Calculated properties

| Compound | Space group | System | Theory | Mean atomic volume [Å^3/atom] | experiment |
|---|---|---|---|---|---|
| C6H11NO5 | P1 | - | HSE06+D3 | 7.9 | volume 8.15 Å³/atom (150 K, diffraction) |
| Ag3CuRu2 | Amm2 | +1.5% biaxial strain in the (001) plane | PBEsol | 15.0 | - |
| C₁₂H₄F₄I₂O₂ | P-1, triclinic | - | r2SCAN+D3(BJ) | 13.7 | volume 14.75 Å³/atom (296 K, diffraction) |
| B5P2AsSb2 | Imm2 | - | vdW-DF | 15.5 | - |
| Ag2ZnSnS4 | I-42m | at 6 GPa | r²SCAN | 21.1 | - |
| MgZn6Te7 | R3m | +0.75% biaxial strain in the (11-20) plane | PBEsol | 28.9 | - |
| C₁₄H₄S₁₂ | P-1, triclinic | +1% [010] uniaxial strain | r2SCAN+D3(BJ) | 15.2 | unstrained C14H4S12 (P-1): volume 15.67 Å³/atom (292 K, diffraction) |
| Ni₅GaAs | P4/mmm, tetragonal | - | SevenNet-0 (machine-learned potential) | 12.3 | - |